DFT results

Pt substituting for Ga in wolframite-type GaTaO4 [P2/c] (1 in 4) was studied in r²SCAN, where its calculated widest gap near the Fermi level equals 1.260 eV and its calculated gap between filled and empty levels equals 0.124 eV. Experiment gives undoped GaTaO4 (P2/c) a band gap of 4.61 eV (powder, diffuse reflectance). monoclinic Sc2RuGeSi(010) surface [C2/m] (4.0 Å thick) was studied in HSE, where its density of states within about 0.2 eV of the Fermi level equals 0.517 states/eV per atom. Within HSE, neutral Ag on the Mg site in tetragonal MgAgZn2 [I-4m2] (32-atom supercell) is found to have a density of states within about 0.4 eV of the Fermi level of 0.199 states/eV per atom. Ta replacing Cr in rock-salt CrN (substitution level 1/16) was studied in PBEsol+DMFT (remark: not the ground state), where its largest lasting moment of a d shell in the paramagnet equals 2.638 μB and its largest instantaneous moment of a d shell equals 2.913 μB. Within LDA, orthorhombic AgSbSe(010) surface [Pnma] (6.4 Å thick) is found to have an electron affinity of 4.44 eV. monoclinic La3YO6 [Cm] was studied in HSE, where its energy of mixing from La2O3 and Y2O3 in the P-3m1 structure equals 20.06 meV/atom. orthorhombic ZrTi2WN2 [Amm2] was studied in r²SCAN, where its volume equals 13.1 Å³ per atom. Within rMS-RPBEl, a neutral vanadium vacancy (site 1 of 4) in cubic V15Pt [Pm-3m] (supercell of 32 atoms, under vanadium-rich conditions) (remark: doubtful: it includes the strain energy of another functional's geometry) is found to have a defect formation energy of 2.77 eV.